Simulation summary

Compound & Symmetry & System & experiment & Functional & Remark & Result \\
\hline
KLiTa2O6 & R32 & - & - & GGA-PBEsol & doubtful & lattice constant c 13.76 Å \\
8H-ZnS & P6_3mc, hexagonal & under biaxial strain of +0.5% in the (10-10) plane & unstrained ZnS (8H, P63mc): a = 3.82, c = 24.96 Å; unstrained ZnS (phase not stated): density 4.09 g/cm³ (300 K) & GGA-PBEsol & - & lattice constant c 24.90 Å; density ρ 4.181 g/cm3; mean nearest-neighbor separation 2.322 Å; d_min(S–first shell) 2.321 Å; first-shell S bond distance (max.) 2.331 Å; strain component in the direction normal to (10-10) -0.405 % \\
BiAlO2Te & I4mm & - & - & LDA & doubtful & lattice constant c 12.53 Å \\
MnFe3 & R-3m, rhombohedral & under biaxial strain of +0.5% in the (11-20) plane & - & GGA-PBEsol & - & lattice constant c 2.412 Å; density ρ 8.442 g/cm3; mean nearest-neighbor separation 2.412 Å; d_min(Mn–first shell) 2.412 Å; first-shell Mn bond distance (max.) 2.435 Å; strain component in the direction normal to (11-20) -0.368 % \\
Cd3ZnS3Se & R3m, rhombohedral & under biaxial strain of +0.8% in the (10-10) plane & - & GGA-PBEsol & - & lattice constant c 10.11 Å; density ρ 4.958 g/cm3; mean nearest-neighbor separation 2.429 Å; d_min(Se–first shell) 2.458 Å; first-shell Se bond distance (max.) 2.609 Å; strain component in the direction normal to (10-10) -0.842 % \\
Li2TaNbO6 & R-3, rhombohedral & under biaxial strain of +2% in the (10-10) plane & - & GGA-PBE & - & lattice constant c 14.13 Å; density ρ 5.707 g/cm3; mean nearest-neighbor separation 2.006 Å; d_min(O–first shell) 1.995 Å; first-shell O bond distance (max.) 2.074 Å; strain component in the direction normal to (10-10) -1.137 % \\
RbYCr2O6 & P4/mmm, tetragonal & -1.2% uniaxial strain parallel to [100] & - & GGA-PBE & - & lattice constant c 7.444 Å; density ρ 5.543 g/cm3; mean nearest-neighbor separation 2.051 Å; d_min(O–first shell) 1.853 Å; first-shell O bond distance (max.) 1.976 Å; avg. transverse strain εT 0.361 % \\
BaSrTi2O6 & P4/mmm, tetragonal & under biaxial strain of -2.4% in the (100) plane & - & GGA-PBE & - & lattice constant c 7.781 Å; density ρ 5.627 g/cm3; mean nearest-neighbor separation 2.117 Å; d_min(Ti–first shell) 1.909 Å; first-shell Ti bond distance (max.) 2.031 Å; strain component in the direction normal to (100) 1.804 % \\
GeSi9 & R3m, rhombohedral & +1% uniaxial strain parallel to [1-100] & - & GGA-PBE & - & lattice constant c 47.49 Å; density ρ 2.592 g/cm3; mean nearest-neighbor separation 2.372 Å; d_min(Ge–first shell) 2.397 Å; first-shell Ge bond distance (max.) 2.424 Å; avg. transverse strain εT -0.195 % \\
V3S4 & P63/m & +0.8% uniaxial strain along [11-20] & unstrained V3S4 (P63/m): a = 9.104, c = 3.297 Å (170 K, diffraction) & r²SCAN & - & lattice constant c 3.239 Å; density ρ 4.019 g/cm3; mean nearest-neighbor separation 2.334 Å; d_min(S–first shell) 2.315 Å; first-shell S bond distance (max.) 2.547 Å; avg. transverse strain εT -0.199 % \\
In5GaBi6 & P-4m2, tetragonal & under biaxial strain of +1.5% in the (100) plane & - & GGA-PBEsol & - & lattice constant c 14.68 Å; density ρ 9.084 g/cm3; mean nearest-neighbor separation 3.070 Å; d_min(Ga–first shell) 3.019 Å; first-shell Ga bond distance (max.) 3.058 Å; strain component in the direction normal to (100) -1.499 % \\
GeZrO3 & P4mm, tetragonal & - & - & GGA-PBE & doubtful & lattice constant c 4.461 Å \\
InAlPSb & P-4m2, tetragonal & -3% uniaxial strain parallel to [100] & - & GGA-PBEsol & - & lattice constant c 12.20 Å; density ρ 4.583 g/cm3; mean nearest-neighbor separation 2.526 Å; d_min(Al–first shell) 2.428 Å; first-shell Al bond distance (max.) 2.631 Å; avg. transverse strain εT 0.878 % \\
hexagonal close-packed Pd & - & under biaxial strain of -2% in the (10-10) plane & unstrained Pd (Fm-3m): density 12 g/cm³ (at STP) & GGA-PBEsol & - & lattice constant c 4.468 Å; density ρ 12.26 g/cm3; mean nearest-neighbor separation 2.665 Å; d_min(Pd–first shell) 2.665 Å; first-shell Pd bond distance (max.) 2.763 Å; strain component in the direction normal to (10-10) 2.763 % \\
Mn3Co3Sn2 & P4mm, tetragonal & +0.75% uniaxial strain parallel to [100] & - & GGA-PBEsol & not the ground state & lattice constant c 7.146 Å; density ρ 9.135 g/cm3; mean nearest-neighbor separation 2.575 Å; d_min(Mn–first shell) 2.538 Å; first-shell Mn bond distance (max.) 2.720 Å; avg. transverse strain εT -0.273 % \\
CoNiAl2 & P4/mmm & +2.4% biaxial strain in the (100) plane & - & GGA-PBEsol & - & lattice constant c 5.893 Å; density ρ 6.049 g/cm3; mean nearest-neighbor separation 2.476 Å; d_min(Co–first shell) 2.468 Å; first-shell Co bond distance (max.) 2.468 Å; strain component in the direction normal to (100) -2.336 % \\
ZrMoN2 & P-6m2 & -2% biaxial strain in the (10-10) plane & - & r²SCAN & - & lattice constant c 5.585 Å; density ρ 8.326 g/cm3; mean nearest-neighbor separation 2.169 Å; d_min(Mo–first shell) 2.129 Å; first-shell Mo bond distance (max.) 2.161 Å; strain component in the direction normal to (10-10) 1.752 % \\
Mn5Si3 & P6_3/mcm, hexagonal & +1% uniaxial strain parallel to [11-20] & unstrained Mn5Si3 (P63/mcm): a = 6.912, c = 4.812 Å, density 5.985 g/cm³ (X-ray) & GGA-PBEsol & - & lattice constant c 4.533 Å; density ρ 6.755 g/cm3; mean nearest-neighbor separation 2.288 Å; d_min(Si–first shell) 2.287 Å; first-shell Si bond distance (max.) 2.691 Å; avg. transverse strain εT -0.247 % \\
HfZrNi6 & P-6m2 & -0.5% biaxial strain in the (10-10) plane & - & GGA-PBEsol & - & lattice constant c 4.220 Å; density ρ 10.39 g/cm3; mean nearest-neighbor separation 2.483 Å; d_min(Zr–first shell) 2.597 Å; first-shell Zr bond distance (max.) 2.652 Å; strain component in the direction normal to (10-10) 0.426 % \\
BaCa2PAs & P4mm, tetragonal & under biaxial strain of -0.8% in the (100) plane & - & GGA-PBE & - & lattice constant c 7.172 Å; density ρ 2.957 g/cm3; mean nearest-neighbor separation 2.866 Å; d_min(P–first shell) 2.741 Å; first-shell P bond distance (max.) 3.029 Å; strain component in the direction normal to (100) 0.468 % \\
TaMo2N3 & P-3m1, trigonal & under biaxial strain of -1.5% in the (10-10) plane & - & GGA-PBEsol & - & lattice constant c 16.84 Å; density ρ 11.61 g/cm3; mean nearest-neighbor separation 2.157 Å; d_min(Ta–first shell) 2.176 Å; first-shell Ta bond distance (max.) 2.183 Å; strain component in the direction normal to (10-10) 1.320 % \\
Al2MnNi & P4/mmm, tetragonal & under biaxial strain of -3% in the (100) plane & - & GGA-PBE & - & lattice constant c 6.226 Å; density ρ 5.703 g/cm3; mean nearest-neighbor separation 2.498 Å; d_min(Mn–first shell) 2.564 Å; first-shell Mn bond distance (max.) 2.884 Å; strain component in the direction normal to (100) 2.967 % \\
AuScSTe & R3m, rhombohedral & - & - & PBE+D3(BJ) & doubtful & lattice constant c 19.89 Å \\
SnF4 & I4/mmm & at 2 GPa & SnF4 (I4/mmm) at ambient pressure: c = 7.924 Å (powder, Guinier-de Wolff X-ray diffraction) & r2SCAN+D3(BJ) & doubtful & lattice constant c 7.493 Å \\
GdScTe2 & R-3m, rhombohedral & -0.8% uniaxial strain parallel to [1-100] & - & GGA-PBEsol & - & lattice constant c 20.78 Å; density ρ 7.120 g/cm3; mean nearest-neighbor separation 2.950 Å; d_min(Gd–first shell) 3.061 Å; first-shell Gd bond distance (max.) 3.064 Å; avg. transverse strain εT 0.308 % \\
GaAl2 & P-3m1 & -2.4% biaxial strain in the (0001) plane & - & GGA-PBEsol & doubtful: the k-mesh, or the interpolation on it, may be too coarse & lattice constant c 7.285 Å; density ρ 4.166 g/cm3; mean nearest-neighbor separation 2.795 Å; d_min(Ga–first shell) 2.795 Å; first-shell Ga bond distance (max.) 2.928 Å; strain component in the direction normal to (0001) 3.540 % \\
HfNb3N4 & P-6m2 & -1.5% biaxial strain in the (10-10) plane & - & GGA-PBEsol & - & lattice constant c 10.83 Å; density ρ 10.24 g/cm3; mean nearest-neighbor separation 2.173 Å; d_min(Hf–first shell) 2.210 Å; first-shell Hf bond distance (max.) 2.222 Å; strain component in the direction normal to (10-10) 0.923 % \\
CdSnS2 & I4/mcm, tetragonal & - & - & GGA-PBEsol & - & lattice constant c 6.341 Å; density ρ 4.481 g/cm3; mean nearest-neighbor separation 2.631 Å \\
CuPt-ordered Ga2AsSb & R3m & - & - & GGA-PBEsol & doubtful & lattice constant c 20.43 Å \\
B2NSb & P-6m2, hexagonal & - & - & rev-vdW-DF2 & doubtful & lattice constant c 6.416 Å \\
WTi3C4 & R-3m, rhombohedral & under biaxial strain of -0.8% in the (10-10) plane & - & GGA-PBEsol & - & lattice constant c 29.68 Å; density ρ 7.902 g/cm3; mean nearest-neighbor separation 2.137 Å; d_min(W–first shell) 2.147 Å; first-shell W bond distance (max.) 2.155 Å; strain component in the direction normal to (10-10) 0.458 % \\
Al5Ga3N8 & P-4 & -1.2% biaxial strain in the (100) plane & - & GGA-PBE & - & lattice constant c 8.806 Å; density ρ 4.333 g/cm3; mean nearest-neighbor separation 1.908 Å; d_min(Al–first shell) 1.894 Å; first-shell Al bond distance (max.) 1.904 Å; strain component in the direction normal to (100) 1.227 % \\